DFT results

When Se substituting for Sb in CsSnSb (P3m1) (1 in 9) is calculated with PBE0 (remark: doubtful), the cell spin magnetic moment is 1 Bohr magnetons.

We ran SevenNet-0 (machine-learned potential) on orthorhombic HfRh₆Al₅ (No. 65) and found that its min. optical phonon freq. at Γ (imag. as negative) is 70.13 cm-1.

We ran mBEEF on the (112̄0) face of trigonal InAlPSb (No. 156) (10.6 Å film) (remark: doubtful: it includes the strain energy of another functional's geometry) and found that its γ_surf is 0.4 J/m².

When a neutral missing In atom (site 1 of 2) in monoclinic ScIn₂AlN₄ (No. 10) (32-atom cell) is calculated with B1WC (remark: doubtful: the moment doesn't fit the electron count, so bands are partly filled on this k-mesh), the calculated largest gap near EF is 1.505 eV, the calculated ε(lowest unoccupied) − ε(highest occupied) is 0.000 eV, the cell spin magnetic moment is 1.5 Bohr magnetons and the largest local magnetic moment (spin contribution) is 0.216 Bohr magnetons.

When the (101̄1) face of rhombohedral Ca₄Au₂Ge (No. 166) (8.6 Å film) is calculated with HSE06, the calculated band-gap energy is 0.0 eV.

We ran HISS on FeWO4Cl (P4/nmm) (remark: not the ground state) and found that its net spin moment is 0.7 μB/atom.

When monoclinic Ti₃CuAl₂ (No. 10) is calculated with r²SCAN+D3(BJ)-ATM, the V/N is 15 Å3/atom.

When a (001) thin film of Ti₄Nb₂Mo (about 12 Å thick ({11-20} on the underlying hexagonal axes)) is calculated with v2-sregTM, the calculated band-gap energy is 0.0 eV.

When Br substituting for S (site 2 of 4) in Hf4S4SeTe3 (P3m1) (1 in 12) is calculated with r2SCAN (remark: doubtful: it includes the strain energy of another functional's geometry), the substitution energy is 0.4 eV.

When the (100) face of tetragonal ZrTaSi (No. 129) (7.6 Å film) is calculated with HISS, the density of states N(E) averaged over approximately EF ± 0.2 eV is 0.610 states/eV per atom.

When Pb2SnMgTeS3 (P-1) is calculated with PET-OMAD-S (machine-learned potential), the arithmetic mean of the Voigt and Reuss shear moduli is 23.98 GPa, the Young's modulus (Voigt–Reuss–Hill average) is 61.65 GPa, the frequency of the highest optical mode at Γ in the computed cell is 257.5 cm-1, the Poisson's ratio (Voigt–Reuss–Hill average) is 0.285, the aggregate compressional wave velocity VP is 3.518 km/s and the transverse wave speed cT in a polycrystalline solid is 1.929 km/s.

We ran HSE06 on the (11-20) surface of AlBAs2 (R3m) (7.3 Å film) and found that its calculated Eg^dir is 1.731 eV.

We ran OFR2 on the (110) face of monoclinic Mg₂Zn₃Al₂ (No. 12) (11.1 Å film) and found that its density of states N(E) averaged over approximately EF ± 0.2 eV is 0.352 states/eV per atom.

When tetragonal Ta₃WMo₂ (No. 123) is calculated with PBEsol, the V/N is 16 Å3/atom.

We ran HSEsol on N at the O position (site 2 of 6) in orthorhombic MoW₂O₈ (No. 38) (12.5% N) and found that its density of states N(E) averaged over approximately EF ± 0.4 eV is 0.101 states/eV per atom.

When a neutral Pd-on-Ca antisite (16-fold site) in Ca3Pd7Ag2 (C2/m) (36-atom cell, from the pure elements) is calculated with rev-vdW-DF2 (remark: doubtful: it includes the strain energy of another functional's geometry), the energy of formation is 2.4 eV.

When the (101) face of tetragonal Sc₂PdCu₂ (No. 139) (9.6 Å film) is calculated with PBEsol, the density of states N(E) averaged over approximately EF ± 0.2 eV is 0.684 states/eV per atom.

When a neutral As-on-Cu antisite in Hf2CuAs4 (P-4m2) (28-atom cell) is calculated with rev-vdW-DF2, the density of states N(E) averaged over approximately EF ± 0.4 eV is 0.341 states/eV per atom.

When a neutral Ru-on-Ag antisite in rhombohedral Ru₂CoAgAl₄ (No. 166) (32-atom cell, from the pure elements) is calculated with PBEsol, the energy of formation is -2.0 eV.

We ran r2SCAN on a neutral missing Fe atom (site 4 of 4) in cubic Fe₁₅Co (No. 221) (32-atom cell, Fe-rich) and found that its energy of formation is 2.1 eV.

We ran HSE06 on a sheet of GeS (P3m1) (5 layers) and found that its calculated band-gap energy is 0.0 eV. Experiment gives GeS (Pnma) a band gap of 1.6 eV (nanostructure, 60 layers, absorption edge).

When a neutral missing As atom (site 3 of 4) in monoclinic Al₃As₂Sb (No. 6) (48-atom cell) is calculated with r²SCANh, the cell spin magnetic moment is 1 Bohr magnetons and the largest local magnetic moment (spin contribution) is 0.104 Bohr magnetons.

We ran sX-LDA on the (100) face of tetragonal KNaCdSnS₄ (No. 82) (17.4 Å film) and found that its calculated band-gap energy is 2.4 eV.

We ran LDA on the (110) face of monoclinic CaGaI₃ (No. 12) (19.4 Å film) and found that its E_vac − E_CBM is 3.2 eV.

When rhombohedral CsK₃Hf₄Te₈ (No. 160) is calculated with PET-OMat-S (machine-learned potential), the V/N is 33 Å3/atom.

We ran r²SCAN+rVV10 on Ir at the Rh position (site 1 of 5) in tetragonal Rh₁₂CoNi₃ (No. 123) (8.33% Ir) (remark: doubtful) and found that its cell spin magnetic moment is 10.3 Bohr magnetons.

When the (110) face of tetragonal GaBi₂ (No. 139) (13.2 Å film) is calculated with LDA, the density of states N(E) averaged over approximately EF ± 0.2 eV is 0.437 states/eV per atom.

We ran HSE06 on monoclinic InSbTe₂ (No. 11) (remark: doubtful: it includes the strain energy of another functional's geometry) and found that its formation energy per atom is -0.1 eV per atom.

When trigonal Ti₂Ni₃Cu (No. 164) is calculated with PBEsol, the single-crystal elastic constant C33 is 291.1 GPa, the single-crystal elastic constant C44 is 26.37 GPa, the Poisson's ratio (Voigt–Reuss–Hill average) is 0.389, the aggregate compressional wave velocity VP is 5.651 km/s, the transverse wave speed cT in a polycrystalline solid is 2.414 km/s and the elastic Debye temperature θD is 352.6 K.

When Se substituting for O (site 2 of 3) in CsLi2H3O3 (P21/m) (1 in 12) is calculated with r2SCAN, the substitution energy is 2.7 eV.

We ran PET-OMat-S+D3(BJ) (machine-learned potential) on a neutral missing Ga atom (site 1 of 5) in monoclinic Ga₇AlP₈ (No. 6) (32-atom cell, from the pure elements) and found that its energy of formation is 4.5 eV.

When Fe at the vanadium position in ilmenite-type CuVO₃ (No. 148) (1 in 8) is calculated with HSE06, the calculated ε(lowest unoccupied) − ε(highest occupied) is 0.301 eV, the cell spin magnetic moment is 3 Bohr magnetons and the largest local magnetic moment (spin contribution) is 4.036 Bohr magnetons.